| Formula | Symmetry | System | expt. | Theory | Result |
|---|---|---|---|---|---|
| GeSi₅C₅Sn | P3m1, #156 | - | - | GGA-PBEsol | theoretical band gap 0.0 eV |
| GaP | - | sheet, on the lattice of GaAs | - | HSE | ionization energy 5.8 eV |
| cubic Laves phase LuAl₂ | - | - | - | PW91 | electronic density of states near the Fermi level (within about 0.2 eV) 0.589 states/eV per atom |
| B2 NiGa | Pm3̄m, #221 | - | volume = 12.02 Å³/atom (diffraction) | PW91 | atomic volume 12 Å³/atom |